First-principles data

InZr3B (#221), neutral boron-site vacancy, 35-atom supercell
functional: BEEF-vdW
density of electronic states g(E) within roughly 0.4 eV on either side of the Fermi level: 0.731 states/eV per atom

ordered Ti5Ge1.5Si1.5 (#38), neutral titanium-site vacancy (next to 2 Ge, 3 Si and 10 Ti), 32-site supercell, all Δμ = 0 relative to the elemental phases
functional: DFT-PBEsol
formation energy: 3.55 eV

Ni3Pt4W2, (100) thin film, ~8 Å thick, indexed on the ordered crystal's axes, outermost Ni replaced by Cu
functional: hybrid DFT (HSE06)
calculated band-gap energy: 0.00 eV

RuScSr2O6 (#12)
functional: HLE17
remark: not the ground state
largest local magnetic moment (spin contribution): 2.061 μ_B
experiment: RuScSr2O6 (P21/c): ordered moment 1.97 μB (for Ru, 3 K, neutron powder diffraction)

Ni3Si4 (#166), (11-20) face, thickness t = 5.4 Å
functional: hybrid DFT (HSE06)
remark: doubtful: it includes the strain energy of another functional's geometry
surface energy σ: 1.69 J m-2

InAu3Pd3Sb (#6)
functional: hybrid DFT (HSE06)
V/N: 17.4 Å3/atom

Ta3B2 (#127)
functional: BLYP
density of electronic states g(E) within roughly 0.4 eV on either side of the Fermi level: 0.294 states/eV per atom

Nb2Ta2HfC5 (#12), (001) face, thickness t = 10.0 Å
functional: DFT-PBEsol
density of electronic states g(E) within roughly 0.2 eV on either side of the Fermi level: 0.373 states/eV per atom

Ge3SeTe2 (P3m1), (11-20) surface, 4.1 Å film
functional: PET-MAD-S 1.6 (machine-learned potential)
surface energy σ: 0.21 J m-2

Ga2AlLi3O6 (#8), (010) face, thickness t = 9.2 Å
functional: DFT (LDA)
electron affinity: 4.39 eV

SnAg2BaTe3Se (#1)
functional: PBEsol+D3
remark: doubtful: it includes the strain energy of another functional's geometry
formation energy per atom: -0.54 eV per atom

CoPt5 (P-62m), (10-10) surface, 12.3 Å film
functional: DFT (r2SCAN)
magnetic moment: 0.75 Bohr magnetons per atom

BiSrBaCl (#8)
functional: DFT (r2SCAN)
mass density: 5.068 g/cc
average nearest-neighbour interatomic distance: 3.349 angstrom
average bond length from Bi to its 6 closest atoms: 3.369 angstrom

MnHfO4 (#13), (010) face, thickness t = 15.4 Å
functional: hybrid DFT (HSE06)
remark: not the ground state
ionisation energy: 8.52 eV

In2Au5 (#15)
functional: mBEEF
calculated band-gap energy: 0.00 eV

BiAlS2 (#13)
functional: r²SCAN+SOC
density of electronic states g(E) within roughly 0.2 eV on either side of the Fermi level: 0.111 states/eV per atom

CoThSb (#216), rhodium incorporated on the cobalt sublattice, substitution level 1/8
functional: r²SCAN+rVV10
substitutional energy: -1.29 eV

Al3Ga2In2N7 (#160)
functional: MACE-MPA-0 (machine-learned potential)
formation energy per atom: -0.69 eV per atom

BaCoP2O7 (P-1), N substituting for O (site 2 of 7), 3.57% N
functional: DFT-PBEsol
total magnetization of the cell: 13 μ_B
largest local magnetic moment (spin contribution): 2.600 μ_B

CoPd3Ni4 (I4/mmm), (100) surface, 3.7 Å film
functional: HISS
remark: doubtful: the cells may be in different spin or electronic states, so their differences needn't come from the stated change
electron work function: 4.64 eV

InLi3Ru8Nb4 (#221)
functional: DFT-PBEsol
formation energy per atom: -0.08 eV per atom

ordered In0.4Ga0.6Sb (#22), arsenic incorporated on the antimony sublattice (next to 4 Ga and 2 Sb), substitution level 1/15
functional: r²SCAN+SOC
remark: doubtful: it includes the strain energy of another functional's geometry
substitutional energy: 0.03 eV

Cd2OSe (#36)
functional: MACE-MPA-0 (machine-learned potential)
formation energy per atom: -0.83 eV per atom

AgRh2Y3 (#123), (110) face, thickness t = 9.6 Å
functional: DFT (r2SCAN)
surface energy σ: 1.16 J m-2

ZnMo2 (#164), (10-10) face, thickness t = 7.7 Å
functional: DFT (r2SCAN)
electron work function: 3.77 eV

Cu3Ni3Ti2 (#155)
functional: MACE-MPA-0 (machine-learned potential)
remark: without LO-TO splitting
maximum zone-center phonon frequency (no LO-TO splitting): 310 cm⁻¹

AlGa2Fe6 (#12), (100) face, thickness t = 5.9 Å
functional: hybrid DFT (HSE06)
calculated band-gap energy: 0.00 eV

Mo4CrNb (#10)
functional: PET-OMat-S (machine-learned potential)
V/N: 15.5 Å3/atom

titanite-type CaGe2O5 (#15), cobalt incorporated on the germanium sublattice (6-fold site), substitution level 1/8
functional: WC
total magnetization of the cell: 1 μ_B
largest local magnetic moment (spin contribution): 0.600 μ_B

Rh2MnZr (#225), (110) face, thickness t = 8.9 Å
functional: DFT-PBEsol
magnetic moment: 1.08 Bohr magnetons per atom

Zn6Au8Pd (#148)
functional: SOGGA
calculated band-gap energy: 0.00 eV

RuMnBaP2 (#119)
functional: DFT-PBEsol
length of lattice vector a: 3.892 angstrom
lattice constant c: 12.38 angstrom
mass density: 6.295 g/cc
average nearest-neighbour interatomic distance: 2.497 angstrom
shortest interatomic contact: 2.286 angstrom